| Compound | Space group | Case | Functional | Remark | Result | lab value |
|---|---|---|---|---|---|---|
| monoclinic Sn3CdO4 | C2/m | lattice fixed to that of Sn3GeO4 | DFT (LDA) | - | hole mass (harmonic mean over directions) 1.018 m_e | - |
| orthorhombic ordered Hf0.25Zr0.5Ti0.25O2 | C222 | -3% uniaxial deformation along [100], cell otherwise fixed | rev-vdW-DF2 | doubtful | hole mass (harmonic mean over directions) 2.892 m_e | - |
| TaVRu2 | P4/mmm | - | DFT-r2SCAN | - | density of states within about 0.2 eV of the Fermi level 0.854 states/eV per atom; mean Fermi velocity 3.770 10⁵ m/s | - |
| monoclinic ordered In0.5Al0.5N | Cm | Cm-ordered, unlike-pair fraction 58% | DFT-PBEsol | - | computed band gap 1.2 eV | In0.5Al0.5N (alloy, wurtzite, P63mc): optical gap = 2.56 eV (film, sputtered on sapphire, degenerate n-type 10^20-10^21 cm-3, Burstein-Moss shifted) |
| monoclinic PdPtCo2O4 | C2/m | -3% equibiaxial strain in (100) | PET-OMAD-S (machine-learned potential) | - | volume 10 Å³/atom | - |
| tetragonal ordered Sc0.5Al0.5N | P4/mmm | - | DFT-PBEsol | - | formation energy -1.6 eV/atom | - |
| tetragonal TaRuCoPt | P4mm | - | MS2 | doubtful | largest spin moment on one atom 1.454 μB | - |
| ZrH2 | I4/mmm | on the lattice of TiH2 | DFT-PBEsol | - | density of states within about 0.2 eV of the Fermi level 0.236 states/eV per atom | - |
| monoclinic Ga4Al3As7 | Cm | Cm-ordered, unlike-pair fraction 48% | DFT-r2SCAN | - | computed band gap 1.6 eV | - |
| trigonal ZnPbPAs | P3m1 | - | PET-OMAD-S (machine-learned potential) | - | volume 25 Å³/atom | - |
| orthorhombic ordered Cd0.8Hg0.2Te | Imm2 | +1.5% axial strain in the [100] direction | DFT-r2SCAN | - | electron effective mass 0.06 m_e | - |
| trigonal ordered W0.75Mo0.25SeTe | P3m1 | -3% biaxial strain parallel to (0001), zero out-of-plane strain | rev-vdW-DF2 | - | energy relative to the unstrained cell 27.45 meV/atom; mean in-plane stress, positive in tension -6.566 GPa | - |
| tetragonal HfNbN2 | P4/mmm | - | DFT-r2SCAN | - | density of states within about 0.2 eV of the Fermi level 0.437 states/eV per atom; shear modulus (Hill average) 145.1 GPa; Young's modulus (Hill average) 375.6 GPa; elastic constant C11 482.5 GPa; elastic constant C12 294.5 GPa; elastic constant C13 143.7 GPa | - |
| monoclinic Fe3P2O10 | C2/m | +2% uniaxial deformation along [100], cell otherwise fixed | DFT-PBE | - | density of states within about 0.4 eV of the Fermi level 0.316 states/eV per atom; spin polarisation near the Fermi level -31.66 %; largest spin moment on one atom 3.901 μB; energy relative to the unstrained cell 1.202 meV/atom; uniaxial stress, positive in tension 2.071 GPa | - |
| KMgH3 | Pm-3m | +1.5% biaxial strain in the (001) plane | PBE+D3 | - | lowest optical phonon at the zone centre (negative if imaginary) 178.1 cm⁻¹ | - |
| Al2Au | Fm-3m | on the lattice of Al2Cu | DFT-PBEsol | - | computed band gap 0.0 eV | unstrained Al2Au (Fm-3m): band gap = 0 eV (a metal, no gap) |
| TaNbCN | P-6m2 | +2% biaxial strain in the (0001) plane | DFT-PBEsol | - | density of states within about 0.2 eV of the Fermi level 0.514 states/eV per atom; energy relative to the unstrained cell 18.67 meV/atom; mean in-plane stress, positive in tension 13.58 GPa | - |
| orthorhombic Al3P2As | C222 | - | HSE06@PBE | - | computed smallest direct gap 2.174 eV | - |
| T′-phase praseodymium cuprate | - | +0.8% equibiaxial strain in (001) | PET-OMat-S (machine-learned potential) | - | energy relative to the unstrained cell 1.814 meV/atom; mean in-plane stress, positive in tension 2.528 GPa | - |
| A15 Mo3Al | - | - | WC | - | computed band gap 0.0 eV | band gap = 0 eV (a metal, no gap) |
| cubic Sc3NbN4 | Pm-3m | - | DFT-PBEsol | - | formation energy -1.9 eV/atom | - |
| orthorhombic Hf2ZrSiO8 | Pmm2 | - | AM05 | doubtful: it includes the strain energy of another functional's geometry | formation energy -3.1 eV/atom | - |
| moissanite-6H (carborundum) | - | +4.5% biaxial strain parallel to (0001), zero out-of-plane strain | DFT-PBEsol | - | computed band gap 1.7 eV | unstrained SiC (6H, P63mc): band gap = 3.02 eV |
| In3GaAs4 | P-43m | on the lattice of In3GaSb4 | DFT-PBE | - | computed band gap 0.0 eV | unstrained In0.75Ga0.25As (alloy, F-43m): band gap = 0.57 eV (12 K, band-to-band photoluminescence peak) |
| orthorhombic ordered Ta0.8Nb0.2N | Amm2 | -3% equibiaxial strain in (001) | LAK | - | density of states within about 0.2 eV of the Fermi level 0.022 states/eV per atom; energy relative to the unstrained cell 53.90 meV/atom; mean in-plane stress, positive in tension -26.98 GPa | - |
| cubic V3In2N | P4_132 | - | PET-OMat-S (machine-learned potential) | without LO-TO splitting | highest zone-center phonon 441 cm-1 | - |
| orthorhombic Ti2Nb2CN3 | Pmmm | +1% uniaxial deformation along [010], cell otherwise fixed | DFT-PBEsol | - | mean distance to the nearest neighbour 2.154 Å; shortest distance from C to its first shell of neighbours 2.135 Å; longest distance from C to its first shell of neighbours 2.178 Å | - |
| cubic perovskite PbSnO3 | Pm-3m | at 3 GPa | DFT-PBE | - | volume 14 Å³/atom | PbSnO3 (Fd-3m) at ambient pressure: volume = 15.39 Å³/atom (diffraction) |
| zinc-blende ZnO | - | strained +5.4% in shear between [001] and [110] | DFT-PBE | - | computed band gap 0.7 eV | unstrained ZnO (zinc blende, F-43m): band gap = 3.27 eV |
| L12 MnNi3 | - | +1% axial strain in the [111] direction | DFT-PBE | - | magnetic moment 1.2 μB/atom | unstrained MnNi3 (Cu3Au type, Pm-3m): saturation moment per atom = 1.1 μB (0 K, ordered) |
| monoclinic AsSbSeTe2 | Cm | - | PBE+D3(BJ) | - | density 6.450 g/cm³; mean distance to the nearest neighbour 2.848 Å; lattice constant a 19.25 Å; lattice constant b 4.067 Å; lattice constant c 7.041 Å; β of the conventional cell 97.26 ° | - |
| cubic titanium(IV) oxide | Fm-3m | lattice fixed to that of ZrO2 | DFT-HSE06 | - | computed band gap 2.4 eV | unstrained TiO2 (tetragonal): band gap = 3.05 eV |